DFT results

Calculations on BCo3Sm (space group Pm-3m) (in the SmRh3B lattice) with r2SCAN yield a net magnetization of 1.8 μB per atom.
Calculations on Fe6GaIn (space group P4/mmm) with HSE06 (remark: doubtful: it relaxed to a cell whose proportions differ from the given one's by over 8%) yield a net magnetization of 2.2 μB per atom.
Calculations on C4GeSi5 (space group Imm2) with r2SCAN yield a mean atomic volume of 12 Å³ per atom.
With r²SCAN+SOC, we obtain for CaO (space group P63/mmc) a reciprocal of the direction-averaged inverse hole effective mass of 0.858 m_e.
Calculations on Ag2CdGeS3Se (space group Cm) with BLYP yield a conduction-band effective mass of 0.10 m_e.
With PBEsol, we obtain for C5Mo3VW (space group Amm2) (uniaxial [001] strain of +2%, laterally clamped) a calculated E_g of 0.0 eV.
With MACE-MPA-0 (machine-learned potential), we obtain for Ba3O8V2 (space group C2/m) a mean atomic volume of 17 Å³ per atom. Experiment gives Ba3O8V2 (R-3m) a volume of 15.70 Å³/atom (diffraction).
With PBEsol, we obtain for Au3V (space group Pm-3m) (parallel (FM) spin order) a mean atomic volume of 17 Å³ per atom.
Calculations on Ga2In4Se3Te3 (space group P3m1) (at p = 4 GPa) with rev-vdW-DF2 yield a calculated E_g (direct) of 0.331 eV.
With HSE06, we obtain for Be2MgS3 (space group Cc) a mean atomic volume of 17 Å³ per atom.
Calculations on ZrV2C2 (space group Immm) with r²SCAN+SOC yield an E_f of -0.8 eV atom⁻¹.
Calculations on Hf2IrMn3 (space group R-3m) (120° magnetic order) with AM05 yield a net magnetization of 0.0 μB per atom.
Calculations on AgCuIn (space group I4/mmm) with MS-PBEl yield an E_f of 0.1 eV atom⁻¹.
Calculations on TaSi5CGe5 (space group P3m1) with GFN1-xTB (tight binding) yield an electronic DOS in a window of about ±0.4 eV centered on the Fermi energy of 0.729 states/eV per atom.
Calculations on CoN (space group F-43m) (-2% (110) biaxial strain) with r2SCAN yield a volumetric mass density of 6.529 g/cm^3, an avg. NN distance r_NN of 1.809 Å, a minimum first-shell distance around N of 1.809 Å, a longest N–X distance (X = first-shell neighbor) of 1.833 Å and an out-of-plane strain normal to (110) of 2.822 %.
With HSE06, we obtain for CaCoMoO6Sr (space group I-4) a maximum atom-resolved spin moment of 2.698 μ_B.
With HSE12, we obtain for C8H18N2Te4 (space group C2/m) (+1.5% (100) biaxial strain) a calculated E_g (direct) of 2.118 eV and a reciprocal of the direction-averaged inverse hole effective mass of 1.014 m_e.
Calculations on LiTaO3 (space group Cmcm) with PBEsol yield a mean atomic volume of 14 Å³ per atom. In experiments on LiTaO3 (R3c), the volume is 10.56 Å³/atom (diffraction).
With r2SCAN, we obtain for HgSnTe4Zn2 (space group C2/m) an average Hg-site bond length (6 nearest neighbors) of 3.094 Å.
With PET-OMat-S (machine-learned potential), we obtain for Ga2NbTa2 (space group P4/mbm) an elastic stiffness c44 of 129.3 GPa, a Poisson's ratio (Voigt–Reuss–Hill average) of 0.258, a speed of sound (longitudinal, polycrystalline) of 5.174 km/s, an isotropic aggregate V_S of 2.955 km/s and a Debye temperature from elastic constants of 381.3 K.
With SCAN, we obtain for KLaO6Zr2 (space group Amm2) a calculated E_g of 3.8 eV.
With PBEsol, we obtain for AgFePt6 (space group P4/mmm) (remark: doubtful) a magnetocrystalline anisotropy K per atom (K > 0 for an easy axis) of 0.190 meV atom⁻¹ and a MCA energy density (+ easy axis, − easy plane) of 2.064 MJ/m³.
With LDA, we obtain for AgF6Na2Tl (space group R3) (ε_biax = -3% in the (11-20) plane, all other strains zero) a calculated E_g (direct) of 0.926 eV.
Calculations on AuPd12Sn3 (space group P4/mmm) with MACE-MPA-0 (machine-learned potential) yield an E_f of -0.4 eV atom⁻¹.
With PBEsol, we obtain for Pd3In (space group Pm-3m) (+2.4% biaxial strain in the (110) plane) a mean atomic volume of 16 Å³ per atom.
Calculations on 4H-Ge with optB88-vdW yield a VRH shear modulus G of 40.83 GPa, a Young's modulus (Voigt–Reuss–Hill average) of 98.22 GPa, an elastic stiffness c11 of 112.5 GPa, an elastic stiffness c12 of 28.12 GPa, an elastic stiffness c13 of 21.98 GPa and an elastic stiffness c33 of 126.7 GPa. Experimentally, Ge (Fd-3m) has a shear modulus of 52 GPa (300 K, sqrt(C44(C11-C12)/2) from single-crystal constants) and a Young's modulus of 131.7 GPa (298 K).
Calculations on NbSe6Sn2 (space group C2/m) with HSE06+D3(BJ) yield a calculated E_g of 0.0 eV.
With r2SCAN, we obtain for CuGaMg4 (space group I422) (+1.6% (110) biaxial strain) an out-of-plane strain normal to (110) of -0.922 %.
With SevenNet-0 (machine-learned potential), we obtain for Li2CdIn (space group Fm-3m) a mean atomic volume of 19 Å³ per atom.
Calculations on C2H7NS (space group Cc) (at p = 4.5 GPa) with HSEsol yield a calculated E_g (direct) of 5.340 eV.
Calculations on double perovskite BiBr6Cs2K with HSE06 yield a unit-cell edge length a of 11.99 Å, a volumetric mass density of 3.826 g/cm^3 and an avg. NN distance r_NN of 3.155 Å.
Calculations on AlKSeTe (space group P222_1) with LDA yield a reciprocal of the direction-averaged inverse hole effective mass of 0.544 m_e.